Computed values

monoclinic benzene (C6H6) (3 GPa) was studied in rVV10, where its atomic volume equals 8 Å^3/atom. As measured, C6H6 (P21/c) at ambient pressure has a volume of 9.30 Å³/atom (298 K, diffraction).
Within PBEsol, MgTaAu6 (P4/mmm) (+2.4% biaxial strain in the (100) plane) is found to have an atomic volume of 17 Å^3/atom.
Within LDA, ordered GeS0.25Se0.75 (Pm) (remark: doubtful: it relaxed to a cell whose proportions differ from the given one's by over 8%) is found to have an atomic volume of 22 Å^3/atom.
ordered Sr1.5Ca1.5Zn (Pmm2) was studied in PBEsol, where its atomic volume equals 35 Å^3/atom.
Within PBEsol, Bi2 Fe1 La6 (P-62m) is found to have an atomic volume of 30 Å^3/atom.
Within PBEsol, Ge3 Si1 V4 Zr4 (Pm) is found to have an atomic volume of 16 Å^3/atom.
Al1 Fe1 Ga1 (I4mm) was studied in PBEsol, where its atomic volume equals 12 Å^3/atom.
Within PBEsol, Be2 Cs2 F8 Sr1 (R-3m) is found to have an atomic volume of 16 Å^3/atom.
Within PBEsol, Pd9AgBi2 (P4/mmm) (at 4 GPa) is found to have an atomic volume of 16 Å^3/atom.
YAgGa (C2/m) was studied in r2SCAN+rVV10, where its atomic volume equals 21 Å^3/atom.
Cs2 Cu2 Te4 Zr1 (C222) ((001) biaxial strain, ε = -2.25%) was studied in r2SCAN, where its atomic volume equals 33 Å^3/atom.
Within PBEsol, Tl3GaAlSb5 (Imm2) is found to have an atomic volume of 33 Å^3/atom.
Ag1 Ni2 Sn6 (C2/m) was studied in PBEsol, where its atomic volume equals 21 Å^3/atom.
Hf5 Mg1 (P-62m) was studied in PBEsol, where its atomic volume equals 21 Å^3/atom.
Cu2 Hf1 Te3 (Imm2) was studied in HSE06, where its atomic volume equals 29 Å^3/atom. In the lab, Cu2 Hf1 Te3 (C2/m) shows a volume of 24.42 Å³/atom (diffraction).
Within r2SCAN, MgHg3Te4 (P-43m) is found to have an atomic volume of 35 Å^3/atom.